Calculations on MnFePtNi (#47) (+3% uniaxial strain along [100]) with DFT-PBE yield a volume per atom of 13 Å^3/atom. Calculations on ordered Sc₀.₅In₀.₅N (#166) (+1% biaxial strain in the (0001) plane) with DFT-r2SCAN yield a volume per atom of 12 Å^3/atom. With SevenNet-0 (machine-learned potential), we obtain for SnGe₂O₆ (#21) (at 8 GPa) a volume per atom of 13 Å^3/atom. Calculations on In₅GaSb₆ (#6) (+2.4% uniaxial strain along [010]) with DFT-PBEsol yield a volume per atom of 34 Å^3/atom. With DFT-PBE, we obtain for RuMoSi₄ (#67) a volume per atom of 13 Å^3/atom. With PET-MAD-S 1.6 (machine-learned potential), we obtain for NaCl-type copper monoxide a volume per atom of 9 Å^3/atom. As measured, CuO (C2/c) has a volume of 10.13 Å³/atom (diffraction). With r2SCAN+rVV10, we obtain for cubic AlLaO₃ a volume per atom of 11 Å^3/atom. In the lab, it shows a volume of 11.08 Å³/atom (diffraction). Calculations on Pd₃Rh (#221) with DFT-PBEsol yield a volume per atom of 14 Å^3/atom. With PBEsol+D3, we obtain for MgCdTe2 (I-42d) a volume per atom of 33 Å^3/atom. Calculations on TiVO₄ (#119) (started as Pmn21) with DFT (LDA) yield a volume per atom of 11 Å^3/atom. With WC, we obtain for MgZn₅O₆ (#164) (-3% uniaxial strain along [11-20]) a volume per atom of 9 Å^3/atom. With DFT-PBEsol, we obtain for GeSc₂Te₄ (#22) a volume per atom of 28 Å^3/atom.